Computed values

Task: estimate the DFT-PBEsol result for Sc3InN4 (C2/m) (C2/m order with 46% unlike pairs).
Answer: volume 11.6 A^3/atom

Q: What does DFT-HSE06 give for rock-salt VO (Fm-3m) (on the lattice of VN)?
A: The highest spin moment of any atom is 2.082 Bohr magnetons.

Q: What does PET-OMat-S (machine-learned potential) give for a nanosheet of GST-124 (uniaxial strain of +2% parallel to the shortest primitive vector)?
A: The E$_{strain}$ is 1.540 meV atom⁻¹ and the 2D uniaxial stress σ (positive in tension) is 1.032 N/m.

Q: What does DFT-PBEsol give for In1 N3 Sc1 Y1 (I4mm) (under biaxial strain of -2% in the (100) plane)?
A: The theoretical bandgap is 0.40 eV.

Q: What does DFT (LDA) give for ordered InSe$_{0.5}$S$_{0.5}$ (R3m)?
A: The elastic modulus C$_{13}$ is 16.61 GPa, the elastic modulus C$_{33}$ is 36.68 GPa and the elastic modulus C$_{44}$ is 10.97 GPa.

Q: What does DFT-r2SCAN give for Ag1 Pt1 Ta3 W3 (Pmmm) (under biaxial strain of -1.5% in the (001) plane)?
A: The DOS within ~0.2 eV of E$_F$ is 0.754 states/eV per atom, the E$_{strain}$ is 8.737 meV atom⁻¹ and the average in-plane stress (tensile positive) is -5.821 GPa.

Q: What does Vashishta (force field) give for cubic indium monophosphide (F$\bar{4}$3m) ([110] axis strained uniaxially by +0.75%)?
A: The E$_{strain}$ is 0.366 meV atom⁻¹ and the uniaxial tensile stress (negative in compression) is 0.619 GPa.

Q: What does PET-OMat-S (machine-learned potential) give for Hf3 N8 W5 (Pmm2) (remark: without LO-TO splitting)?
A: The highest-frequency Γ mode without LO–TO splitting is 643 1/cm.

Task: estimate the DFT-PBEsol result for Hf1 S4 Sn1 Ta2 (P$\bar{6}$m2).
Answer: DOS within ~0.4 eV of E$_F$ 0.485 states/eV per atom

Q: What does DFT-PBEsol give for Si4 Ti3 V1 (Pm)?
A: The DOS within ~0.2 eV of E$_F$ is 0.537 states/eV per atom.

Task: estimate the DFT-PBE result for Co1 Fe1 O2 (P3m1) (remark: doubtful: it includes the strain energy of another functional's geometry).
Answer: formation energy -0.68 eV/atom

Q: What does DFT-PBE give for Mo1 N2 Zr1 (P$\bar{3}$m1)?
A: The lattice parameter a is 2.972 Å, the unit-cell edge length c is 5.846 Å, the D$_{calc}$ is 7.989 g/cm³, the ⟨d$_{NN}$⟩ is 2.230 Å, the minimum distance from Zr to its nearest neighbors is 2.305 Å and the distance from zirconium to the furthest atom in its first coordination sphere is 2.305 Å.

Task: estimate the DFT-PBEsol result for ordered Mg$_{0.5}$Cd$_{0.5}$Sn$_{0.5}$Ge$_{0.5}$O$_3$ (R3).
Answer: hole effective mass (harmonic mean over directions) 1.946 m_e

Task: estimate the DFT (LDA) result for a nanosheet of ordered In$_{0.5}$Ga$_{0.5}$S$_{0.5}$Se$_{0.5}$ (remark: doubtful).
Answer: electron affinity (EA) 4.96 eV

Task: estimate the DFT-PBE result for zinc tin diarsenide (P$\bar{4}$m2).
Answer: structural energy difference relative to the P3m1 form -42.85 meV atom⁻¹

Task: estimate the MACE-MPA-0 (machine-learned potential) result for ScLuO3 (R-3c).
Answer: polycrystalline shear modulus in the Voigt-Reuss-Hill approximation 57.46 GPa, Hill Young's modulus E$_H$ 151.1 GPa, elastic modulus C$_{11}$ 280.0 GPa, elastic modulus C$_{12}$ 174.7 GPa, elastic modulus C$_{13}$ 74.40 GPa and elastic modulus C$_{33}$ 142.8 GPa

Task: estimate the MACE-MPA-0 (machine-learned potential) result for Ni1 Si2 Zr1 (Pmn2$_1$).
Answer: lowest ω$_{opt}$(Γ) (< 0 if imaginary) 109.0 1/cm

Task: estimate the DFT-PBEsol result for gamma-YPS (P2$_1$/c) (remark: doubtful).
Answer: hole effective mass (harmonic mean over directions) 2.261 m_e

Task: estimate the DFT-r2SCAN result for L10 PtFe (remark: not the ground state).
Answer: magnetic moment per atom 0.00 Bohr magnetons per atom
In experiments on PtFe (P4/mmm), the net moment is 1.7 μB/atom.

Task: estimate the DFT-r2SCAN result for F4 In1 Ni1 (Pbcn).
Answer: magnetic moment per atom 0.00 Bohr magnetons per atom

Task: estimate the DFT-PBEsol result for ordered Sn$_{0.125}$Si$_{0.875}$ (P3m1) (under biaxial strain of -2% in the (0001) plane).
Answer: DOS within ~0.2 eV of E$_F$ 0.122 states/eV per atom, E$_{strain}$ 10.32 meV atom⁻¹ and average in-plane stress (tensile positive) -3.966 GPa

Q: What does PET-MAD-S 1.6+D3(BJ) (machine-learned potential) give for In2Ga2S2TeSe (P3)?
A: The formation energy is -0.61 eV/atom.

Task: estimate the PBE0 result for hexagonal Gd2O3 (P-3m1).
Answer: magnetic moment per atom 2.80 Bohr magnetons per atom

Q: What does DFT-PBE give for Co3 Ge1 Mo1 Si3 (R3)?
A: The volume is 12.5 A^3/atom.